Computed values

Formula, Symmetry, Case, expt., Functional, Remark, Result
Fe2PtPd, Pmmm, "(110) surface, 4.3 Å film", -, GGA-PBEsol, -, density of states N(E) averaged over approximately EF ± 0.2 eV 0.895 states/eV per atom; degree of spin polarisation around EF -63.98 %; maximum spin magnetic moment on a single atom 2.970 μ_B
ordered W₀.₅Mo₀.₅Si₂, "Cmme, orthorhombic", "(110) slab, 3.9 Å slab", -, r²SCAN, -, density of states N(E) averaged over approximately EF ± 0.2 eV 0.605 states/eV per atom
ordered InSb₀.₂₅P₀.₇₅, "P4̄3m, cubic", -, -, GGA-PBE, -, bulk modulus 51 GPa
BiPbAg₂Li₄, "R3m, rhombohedral", "(112̄0) slab, 9.4 Å slab", -, GGA-PBEsol, doubtful, density of states N(E) averaged over approximately EF ± 0.2 eV 0.265 states/eV per atom
Ti₈C₅, "R3̄m, rhombohedral", "Se_C center (site 3 of 3), 1/10 substitution", -, r²SCAN, -, substitutional energy 0.45 eV
Ga₂Al₃InN₆, "Cm, monoclinic", -, -, r²SCAN, -, V/N 11.5 Å3/atom
Pb5S4Te, C2/m, "(010) surface, 6.5 Å film", -, r²SCAN, -, ionization energy 4.59 eV
FePd, R-3m, "(11-20) surface, 8.0 Å film", -, GGA-PBEsol, -, average nearest-neighbor distance 2.532 Å; z_max − z_min of the slab's atomic positions 6.710 Å; minimum interatomic distance 2.419 Å
Bi2Sb2SeTe5, P1, "neutral Bi-on-Sb antisite (next to 1 Se and 5 Te), 30-atom cell, from the pure elements", -, rev-vdW-DF2, -, E_f -0.24 eV
hexagonal CdTe, -, -, "CdTe (P63mc): band gap = 1.47 eV (film, UV-Vis absorption)", GGA-PBE, -, calculated energy gap 0.61 eV
Co₂TaTiSi₂, "Pmn2₁, orthorhombic", "(100) slab, 5.5 Å slab", -, GGA-PBEsol, -, WF 4.61 eV
rocksalt PbSe, "Fm3̄m, cubic", -, a = 6.12 Å (cF8), GGA-PBE, -, cell length a 6.209 Å
RuTiSr₂O₆, "P4/mmm, tetragonal", -, -, GGA-PBE, -, cell length a 5.608 Å; unit-cell edge length c 3.897 Å
B20 MnSi, P213, "(001) surface, 4.5 Å film", -, LDA, -, magnetic moment 1.03 μB per atom
NbTaNa₂O₆, "R3, rhombohedral", "Cd_Na center (site 2 of 2), 1/6 substitution", -, HSE, doubtful, total spin moment per cell 0.333 μ_B; maximum spin magnetic moment on a single atom 0.110 μ_B
AuPd, "R3̄m, rhombohedral", "V_Au⁰ center, palladium-rich, 32 atoms/cell", -, GGA-PBE, -, E_f 1.02 eV